DFT results

PBEsol gives Ba8 H2 O1 Sb4 [I4/mmm, #139] ((001) in-plane biaxial strain of +2.4%) a mean atomic volume of 34.7 Å³ per atom. CHGNet 0.3.0+D3(BJ) (machine-learned potential) predicts that Mo1 S2 Se6 W3 [P3m1, #156] ((0001) biaxial strain, ε_∥ = +1.6%, ε_⊥ = 0) has a strain energy E_s of 8.816 meV per atom and an average in-plane normal stress (+ tensile, − compressive) of 3.894 GPa. PBE+D3 predicts that chalcopyrite magnesium silicon phosphide ((001) in-plane biaxial strain of +1.5%) has a hole eff. mass (directional harmonic avg.) of 0.326 m_e. vdW-DF gives Ga3 In1 Se2 Te2 [P3m1, #156] a calculated min. direct gap of 0.420 eV. PBEsol gives Mo1 N2 Ti1 [P6̄, #174] an enthalpy of formation of -1.13 eV per atom. LDA gives ScAlO3 [R3m] (+2% uniaxial strain along [11-20]) a hole eff. mass (directional harmonic avg.) of 0.896 m_e. PBE predicts that Zr2PtNiSi4 [Pm] has an enthalpy of formation of -0.67 eV per atom. PBE+D3(BJ) predicts that beta-InSe [P63/mmc] (-1.5% biaxial strain in the (0001) plane) has a mean atomic volume of 28.9 Å³ per atom. r²SCAN predicts that Li2 Ni1 O4 Zr1 [C2/m, #12] has a largest single-site spin moment (m_max) of 1.608 μB. PBE gives Co3 Fe4 Ni1 [I4/mmm, #139] ((100) in-plane biaxial strain of +2.4%) a mean atomic volume of 11.9 Å³ per atom. PBEsol gives Li1 Mg7 [P6̄m2, #187] ((0001) biaxial strain, ε_∥ = -1.5%, ε_⊥ = 0) a ⟨d_NN⟩ of 3.094 Å, a minimum first-shell coordination distance d_min of Li of 3.090 Å and a longest Li bond length in the first coordination shell of 3.119 Å. GFN1-xTB (tight binding) gives In2Ga2AlN5 [C2221] (+1% uniaxial strain along [010]) a strain energy E_s of 0.348 meV per atom and a uniaxial normal stress (compression negative) of 0.763 GPa. PBE gives KLaZr2O6 [Imm2] an enthalpy of formation of -3.21 eV per atom. PET-OMAD-S (machine-learned potential) gives a 2D form of Sb1 Sc1 Se1 Te2 (-2.4% equibiaxial in-plane strain) a strain energy E_s of 7.178 meV per atom and an average in-plane stress (tensile positive) of -1.742 N/m. MACE-MPA-0 (machine-learned potential) predicts that InAlNAs [R3m] has an enthalpy of formation of -0.31 eV per atom. BLYP gives CoNiSn2 [Pnnm] an enthalpy of formation of 0.09 eV per atom. revPBE predicts that PbMgFeH6 [F-43m] (at 8 GPa) has an electron effective mass of 0.81 m_e. LDA predicts that zinc-blende GaAs [F-43m] (remark: without LO-TO splitting) has an ω_max(Γ) of 273 cm^-1. In experiments on it, the highest zone-centre phonon is 269.1 cm⁻¹ (polycrystal, 295 K, micro-Raman). rigid-ion Morse (force field) predicts that O6 Sr2 Ti1 Zr1 [P4/mmm, #123] (P4/mmm ordered phase, 67% dissimilar pairs) has a ΔE vs. Fm3̄m order of 9.691 meV per atom. PET-OMat-S (machine-learned potential) gives C1 N3 Zr4 [Pm3̄m, #221] (at 7.5 gigapascals) an incompressibility of 266 GPa. HSE06@PBE gives strontium iodide [Pnma, #62] (ε_[100] = -1.5%, uniaxial) a calculated min. direct gap of 4.739 eV. SevenNet-l3i5 (machine-learned potential) gives Ga3ScO6 [R3] an enthalpy of formation of -2.22 eV per atom. PBEsol gives ordered NaBr₀.₇₅Cl₀.₂₅ [Pm3̄m, #221] (at 0.5 gigapascals) a calculated bandgap energy of 4.31 eV. PBEsol predicts that Li1 O6 Rb1 Ta2 [R32, #155] (at 5 gigapascals) has a relative volume change of -3.720 %.